vdW-DF3-opt1 predicts that F6 Mg1 Na2 Zn1 in Fm-3m, #225 has a lowest optical phonon frequency at Γ (imaginary shown as negative) of -135.1 cm^-1.
r2SCAN-L gives Hf6Ga2C in P4/mmm a volume of 18.6 Å3/atom.
MACE-MPA-0 (machine-learned potential) predicts that Au2 Cu2 Sb1 Sn1 in I4mm, #107 (+1% (001) biaxial strain) has a lowest optical phonon frequency at Γ (imaginary shown as negative) of 18.21 cm^-1.
r2SCAN+SOC predicts that AgGaSnS4 in I-4 has an electron band mass of 0.25 mₑ.
Stillinger-Weber (force field) predicts that Cd5HgS2Te4 in P3m1 has a B0 of 47 GPa.
rMS-RPBEl predicts that Fe2 Mn1 N1 Zn1 in P4/mmm, #123 has a near-Fermi-level density of states (DOS, window half-width ≈ 0.2 eV) of 0.526 states/eV per atom, a spin polarisation in the vicinity of the Fermi level of -43.84 % and a maximum site-projected spin moment of 3.325 μ_B.
DFT (PBEsol) predicts that Hf1 Nb1 Si2 Y2 in P-4m2, #115 (cell parameters taken from Y2TaNbSi2) has a calculated band-gap energy of 0.00 eV.
HLE16 gives ordered SrS0.25Se0.75 in P4/mmm, #123 a directionally averaged hole effective mass (harmonic mean) of 0.685 mₑ.
r2SCAN meta-GGA predicts that Ni1 Ru3 Si2 in P-4m2, #115 has an out-of-plane (c-axis) ρλ product of 7.063 10⁻¹⁶ Ω m².
MS-PBEl gives alpha-Zn2V2O7 a calculated direct band gap of 2.784 eV.
Stillinger-Weber (force field) predicts that Cd1 S3 Te1 Zn3 in P3m1, #156 (under 1 GPa pressure) has a lowest optical phonon frequency at Γ (imaginary shown as negative) of 58.02 cm^-1.
DFT (PBEsol) predicts that Ga1 Mg2 Si1 in Amm2, #38 (ε_[100] = -0.75%, uniaxial) has a near-Fermi-level density of states (DOS, window half-width ≈ 0.2 eV) of 0.231 states/eV per atom, an average vF of 8.193 10⁵ m/s, a ΔE vs. the undeformed cell of 0.394 meV atom⁻¹ and a uniaxial stress (tension positive) of -0.876 GPa.
DFT (PBEsol) gives Ni3 Sb1 in I4/mmm, #139 a near-Fermi-level density of states (DOS, window half-width ≈ 0.2 eV) of 0.751 states/eV per atom, an average vF of 3.891 10⁵ m/s, a VRH shear modulus G of 59.68 GPa, a VRH Young's modulus of 162.4 GPa, an elastic modulus C11 of 262.6 GPa and an elastic modulus C12 of 147.7 GPa.
r2SCAN meta-GGA gives C1 Ge1 Si6 Sn4 in C2, #5 (+1.2% (001) biaxial strain) a lowest optical phonon frequency at Γ (imaginary shown as negative) of 72.35 cm^-1.
HSE06 hybrid DFT predicts that Ir1 Ni1 Pt1 Si3 in R3m, #160 has a volume of 14.8 Å3/atom.
HSE06 hybrid DFT gives LaYCu2S4 in P-3m1 a calculated band-gap energy of 3.00 eV.
DFT (PBEsol) predicts that Al5 Ti2 W1 in Pmmm, #47 has a Debye temperature ΘD from the average sound velocity of 485.2 K.
HSE06 hybrid DFT gives Sn1 Ti3 in Pm-3m, #221 (+0.8% (001) biaxial strain) a calculated band-gap energy of 0.00 eV.
r2SCAN meta-GGA gives B1 Ca1 Pd3 in P4mm, #99 (remark: without LO-TO splitting) a top zone-centre optical mode of 524 cm^-1.
r2SCAN meta-GGA predicts that Bi1 Sb1 Se6 Y2 in Pm, #6 has an enthalpy of formation of -1.23 eV per atom.
r2SCAN meta-GGA gives ZrPt2Se3Te3 in P3m1 a calculated band-gap energy of 0.00 eV.
PET-OMAD-S (machine-learned potential) predicts that B1 Ni1 in I4_1/amd, #141 has a volume of 7.9 Å3/atom. Measurements on B1 Ni1 (Cmcm) find a volume of 8.02 Å³/atom (diffraction).
DFT (PBEsol) gives Hg4 Pb1 S5 in Imm2, #44 (remark: doubtful) a ⟨ε∞⟩ of 9.652 and a zero-frequency electronic refractive index (directional average) of 3.107.
r2SCAN meta-GGA gives ZnTiN2 in I-42d a calculated band-gap energy of 1.98 eV.
DFT (PBEsol) predicts that Ag1 Se1 Tl1 in Pnma, #62 has a volume of 23.4 Å3/atom. When it is measured, the volume is 25.11 Å³/atom (diffraction).
r2SCAN meta-GGA predicts that Ag2 Br6 P1 Tl1 in R-3, #148 (remark: doubtful) has an electron band mass of 0.65 mₑ.
r2SCAN meta-GGA predicts that Ag1 La3 in P4/mmm, #123 has a near-Fermi-level density of states (DOS, window half-width ≈ 0.2 eV) of 1.393 states/eV per atom, an average vF of 3.080 10⁵ m/s, an unscreened plasma energy averaged over polarisation directions of 4.299 eV, an in-plane Drude plasma frequency of 4.508 eV, an ωp ∥ c of 3.847 eV and a mean ρ0 × λ over crystal directions of 11.37 10⁻¹⁶ Ω m².
r2SCAN+rVV10 gives Ti2NiAl3 in R-3m an enthalpy of formation of -0.52 eV per atom.
HSE06 hybrid DFT gives Ir1 Ni1 V6 in Pm-3, #200 a volume of 12.8 Å3/atom.
DFT (PBEsol) gives InGa4AlAs6 in P3m1 a VRH shear modulus G of 37.61 GPa, a VRH Young's modulus of 94.95 GPa, an elastic modulus C11 of 121.5 GPa, an elastic modulus C12 of 44.42 GPa and an elastic modulus C13 of 30.41 GPa.
r2SCAN meta-GGA predicts that Cd8SSe7 in P3m1 has a lowest optical phonon frequency at Γ (imaginary shown as negative) of 17.12 cm^-1, a direction-averaged lattice contribution to the thermal conductivity at 300 K of 5.728 W/m-K, a κL (⊥ c, 300 K) of 5.852 W/m-K, a lattice thermal conductivity in the c direction at 300 K of 5.481 W/m-K and an average lattice thermal conductivity of the isotopically pure crystal at 300 K of 5.847 W/m-K.
r2SCAN meta-GGA predicts that CsRb3Ca4As2Sb2 in I4mm has an electron band mass of 0.26 mₑ.